crystal	symmetry	system	method	result	observed
GaLi3N2	Ia-3	-3% isotropic strain within the (110) plane	r2SCAN	density 3.784 g/cm³; mean distance to the nearest neighbour 1.981 Å; shortest distance from Li to its first shell of neighbours 1.988 Å; longest distance from Li to its first shell of neighbours 2.516 Å; strain normal to the (110) plane 1.302 %	unstrained GaLi3N2 (Ia-3): density 3.35 g/cm³ (powder)
Cu5Mg2O7	Imm2	-	PBEsol	formation energy -1.07 eV/atom	-
Ni6CoW	P4/mmm	-	r2SCAN	density 11.05 g/cm³; mean distance to the nearest neighbour 2.501 Å; lattice constant a 3.567 Å; lattice constant c 7.026 Å; mean distance from the Co site to its 12 nearest neighbours 2.506 Å	-
Ti2Al2O7	C2/c	-	r2SCAN	volume 11.8 Å³/atom	-
LiH4PCO3	P21/c	ε_[010] = +1.2%, uniaxial	HSE06+D3(BJ)	volume 9.6 Å³/atom	unstrained LiH4PCO3 (P21/c): volume 9.95 Å³/atom (85 K, diffraction)
Au5Ag3Ti4	I4mm	ordered I4mm structure with 40% unlike-atom pairs	PBEsol	density of states within about 0.4 eV of the Fermi level 0.433 states/eV per atom; energy relative to the Imm2 order 7.978 meV/atom	-
TiCo2NiSi5	P3m1	+1.6% uniaxial strain along [11-20]	r2SCAN	reflectance at 589 nm 41.73 %; refractive index at 589 nm 3.764; extinction coefficient at 589 nm 1.773; refractive index at 193 nm 1.891; extinction coefficient at 193 nm 2.813	-
AlTaO4	Cmc21	-	HSE06	calculated band gap 4.77 eV	-
scheelite WSrO4	I41/a	-	vdW-DF	calculated band gap 4.24 eV	-
Al4Ga3As4Sb3	R3m	-	SG4	electron effective mass 0.08 m_e	-
Cd3MgSeTe3	P3m1	-3.6% isotropic strain within the (0001) plane	HSE06+BSE	median energy of the optical transitions 4.341 eV	-
rock-salt ScP	Fm-3m	-	GAM	Poisson's ratio (Hill average) 0.227; longitudinal speed of sound in a polycrystal 7.136 km/s; transverse speed of sound in a polycrystal 4.243 km/s; elastic Debye temperature 528.9 K	-